Calculated properties

r²SCAN+rVV10 run on Sr2Mg13Zn4 in C2/m finished: rigidity modulus = 26 GPa, elastic modulus (E) = 65 GPa
derived from r²SCAN, and from the RPA on the lowest face (on RPBE's orbitals, with r²SCAN's relaxation) run on cubic HoCd in Pm-3m finished: product of shear modulus and interatomic spacing divided by the surface energy in the random phase approximation = 7.45
r2SCAN run on AlTaO4 in P2/c finished: ρ = 7.50 g cm⁻³, energy relative to competing phases = 9 meV per atom, E_coh per atom = 7.02 eV per atom; vs experiment: AlTaO4 (alumotantite, Pbcn): density 7.47 g/cm³
r²SCAN+rVV10 run on orthorhombic SmCrB4 in Pbam finished: rigidity modulus = 204 GPa, elastic modulus (E) = 458 GPa
r2SCAN run on ScPt2Si in Cmcm, (110) surface finished: E_vac − E_F = 3.07 eV
r2SCAN run on triclinic MnFe4Ga(1-22) in P-1 finished: specific surface energy = 2.03 J m-2
r2SCAN run on monoclinic Ba2Pd9Sb3(10-1) in C2/c finished: specific surface energy = 0.76 J m-2
r2SCAN run on tetragonal SrTi7Al24 in P4/mmm finished: net magnetic moment μ = 0.00 μB/atom
r2SCAN run on cubic NaF (sodium fluoride) in F-43m finished: bulk modulus B = 37 GPa; vs experiment: NaF (Fm-3m): bulk modulus 48.5 GPa
r2SCAN run on triclinic BaGa2GeS6 (BGGS) in P1, V_S^0 defect finished: M_tot(with vacancy) − M_tot(pristine) = 0.00 Bohr magnetons
r2SCAN run on Tm3Mg2Al in P4/mmm finished: bulk modulus B = 54 GPa
a calculation of effective masses (r²SCAN on HSE06's structure, without spin-orbit coupling) run on Na2UO4 in Pbam (remark: or more) finished: heaviest principal electron mass = 50 m_e